BiAsSe2Te, sheet by HSE06@PBE -> calculated band gap 1.40 eV
spinel HgCr2S4 by LAK -> calculated band gap 0.71 eV [lab value: optical gap 1.4 eV (spinel, 298 K)]
IrRhCo2 in Cm, No. 8, -1% [010] uniaxial strain by WC -> calculated band gap 0.00 eV
PbSnI6 in R3 by HSE06 -> calculated band gap 1.23 eV
AsI3 in R-3, No. 148, +1% [1-100] uniaxial strain by LAK -> calculated band gap 2.41 eV [lab value: unstrained AsI3 (R-3): band gap 2.08 eV (293 K, indirect, optical absorption)]
TiRuIr2O8 in Cmm2 by SCAN -> calculated band gap 0.00 eV
Tl2CdSnTe4 in I-42m, No. 121, +1.5% [110] uniaxial strain by PBE0@PBE -> calculated band gap 1.61 eV
NaTiSi2O6 in C2/c, No. 15, -1.5% [100] uniaxial strain by PBE -> calculated band gap 0.17 eV
HfN in Fm-3m, No. 225, same cell size and shape as NbN by RPBE -> calculated band gap 0.00 eV [lab value: unstrained HfN (Fm-3m): band gap 0 eV (a metal, no gap)]
β-quartz GeO2 in P6222 by HSE06 -> calculated band gap 5.25 eV [lab value: GeO2 (rutile, P42/mnm): band gap 4.68 eV (10 K, optical absorption)]
RuAl in P213 by LDA -> calculated band gap 0.00 eV [lab value: RuAl (Pm-3m): band gap 0 eV (metallic, no gap)]
anatase HfO2 by GW (G0W0@PBEsol) -> calculated band gap 6.50 eV [lab value: HfO2 (phase not stated): band gap 5.9 eV]
Zn2CdHgTe4 in Cm, No. 8 by r2SCAN -> calculated band gap 0.93 eV
InAlSeTe in P3m1, +1.6% biaxial strain in the (0001) plane, other dimensions held by HSE06@PBE -> calculated band gap 0.88 eV
CuBiO2 in P4mm, No. 99 by HSEsol -> calculated band gap 0.00 eV
PbBaZr2O6 in P4/mmm, No. 123, +2% strain along the [100] axis, no transverse cell relaxation by r2SCAN -> calculated band gap 3.70 eV
CuPt-ordered GaP0.5As0.5 in R3m, No. 160 by HSE06@PBE -> calculated band gap 1.85 eV [lab value: GaP0.5As0.5 (alloy, F-43m): band gap 2.0 eV (300 K)]
InGa3Al2P2As4 in P1, +2% uniaxial strain along [100], other dimensions held by PBEsol -> calculated band gap 0.85 eV
ordered Hf0.5Zr0.5O2 in I-4m2, No. 119 by GW (G0W0@PBE) -> calculated band gap 5.96 eV
GeSe in Cmcm by LDA -> calculated band gap 0.00 eV [lab value: GeSe (orthorhombic, Pnma): band gap 1.16 eV]
CoCu in P-6m2, No. 187, +1.6% strain along the [11-20] axis, no transverse cell relaxation by PBEsol -> calculated band gap 0.00 eV
rutile (TiO2), biaxially strained by -0.75% in the (100) plane by HSE06 -> calculated band gap 3.37 eV [lab value: unstrained TiO2 (rutile, P42/mnm): band gap 3.05 eV (298 K)]
NaNbO3 in Amm2 by GW (G0W0@PBE) -> calculated band gap 3.42 eV [lab value: NaNbO3 (perovskite, Pbcm): band gap 3.3 eV]
Mn2Ta2O7 in Fd-3m, No. 227 by PBEsol+U (remark: not the ground state) -> calculated band gap 1.88 eV
Rb2PdAgF6 in I4/mmm, No. 139, -3% [001] uniaxial strain by PW91 -> calculated band gap 0.00 eV
Zn2As2O7 in C2/m, on the lattice of Zn2V2O7 by HSE06 -> calculated band gap 3.37 eV
Sr2ZrTiO6 in I4/m, No. 87, P = 2 GPa by r²SCAN+rVV10 -> calculated band gap 3.18 eV
SrGaGeH in P3m1, No. 156, biaxially strained by +2% in the (10-10) plane by HSE06@PBE -> calculated band gap 0.70 eV
HfTiNb2C2N2 in P3m1, No. 156 by PBE -> calculated band gap 0.00 eV
ordered Mg0.5Zn0.5O in P3m1, No. 156, P3m1 ordering, 50% unlike pairs by PBE0@PBE -> calculated band gap 4.34 eV [lab value: Mg0.5Zn0.5O (alloy): band gap 4.5 eV (film)]
ordered Hf0.25Zr0.75O2 in Amm2, No. 38, +0.5% [100] uniaxial strain by HSE06@PBE -> calculated band gap 6.16 eV
TlGeI3 in R3m, No. 160 by HSE06@PBE -> calculated band gap 1.30 eV